Calculated properties

compound & symmetry & method & result & experimental value \\
\hline
FeGe₂NaO₆ & C2/c & r²SCAN+U & mean atomic volume 11.8 Å³/atom & - \\
LiO₅PV & Cmme & r2SCAN & maximum on-site magnetic moment 0.70 μB; Js 0.00 T; energy of the lowest non-ferromagnetic order relative to the ferromagnetic state -1 meV per magnetic atom & - \\
FeMnO₆Sm₂ & P2₁/c & r2SCAN & spin polarisation of the current along its most favourable direction 0.0 %; maximal altermagnetic spin-splitting energy 0.00 eV; average altermagnetic (AM) splitting of opposite-spin bands 0.000 eV; energy by which the lowest altermagnetic ordering is favored over its best non-AM competitor -15.9 meV per magnetic atom & - \\
Cl₄Mg₂Te₂W & R3m & r2SCAN & mean atomic volume 24.6 Å³/atom & - \\
Au₄Te₃Tl₃ & P1̄ & r²SCAN+rVV10, from the Fermi surface & average plasma frequency ωp 2.90 eV & - \\
LiFeMoO4Cl & P21/m & r²SCAN+U & ΔEf -1.91 eV atom⁻¹ & - \\
FePRe & Pnma & r2SCAN & shear modulus μ 176 GPa; Young's modulus (Y) 445 GPa & - \\
Y2CuBr & R-3m & r2SCAN & net magnetization 0.00 μ_B/atom & - \\
Cs₂O₁₀Sc₂Sn₃ & C2/m & r2SCAN & density 5.77 g/cm³; decomposition energy ΔEd (compound minus competing phases) -19 meV/atom; E_coh 5.23 eV atom⁻¹ & - \\
antiperovskite Mg₃NSb & - & r2SCAN & theoretical Eg (direct) 1.35 eV & Mg3NSb (Pm-3m): smallest direct gap = 1.3 eV (film, 295 K, optical absorption onset) \\
F₇YZr & Cmcm & r2SCAN & net magnetization 0.00 μ_B/atom & - \\
S₂VZr & P6₃/mmc & r2SCAN & net magnetization 0.00 μ_B/atom & - \\
F₂GeO & Cmc2₁ & r²SCAN+rVV10 & net magnetization 0.00 μ_B/atom & - \\
BaCuScSe₃ & C2/m & vdW-DF3-opt2 & ΔEf -1.43 eV atom⁻¹ & - \\
TiAl3-type Pd3Tl & I4/mmm & r2SCAN & density 13.16 g/cm³; E_coh 3.84 eV atom⁻¹; density of states at the Fermi level 0.33 per eV per atom & - \\
CdRaSnTe₄ & I4̄ & r²SCAN+rVV10 & shear modulus μ 11 GPa; Young's modulus (Y) 27 GPa & - \\
AgUVO6 & P21/c & r²SCAN+U & theoretical Eg (direct) 2.04 eV & - \\
LuZr3C & Pm-3m & r2SCAN & ΔEf -0.26 eV atom⁻¹ & - \\
Er₂Re₂Si₃Ti & Cmcm & PBEsol & mean atomic volume 16.4 Å³/atom & - \\
Co₂F₆K & Cm & r²SCAN+U & maximum on-site magnetic moment 3.12 μB; Js 0.08 T; energy of the lowest non-ferromagnetic order relative to the ferromagnetic state -42 meV per magnetic atom & - \\
EuPb3 & Pm-3m & r2SCAN & net magnetization 0.00 μ_B/atom & - \\
Ni₂O₆RhTi & R3 & r²SCAN+U & ΔEf -1.74 eV atom⁻¹ & - \\
Ge₃Hf₂Ta₃Yb & I4/mmm & the free ion's multiplets & effective paramagnetic moment μ_eff of the isolated f-electron ion at 300 K 4.5 μB & - \\
CaMgTe₂ & Pna2₁ & r2SCAN & density 3.68 g/cm³; decomposition energy ΔEd (compound minus competing phases) 131 meV/atom; E_coh 3.45 eV atom⁻¹ & - \\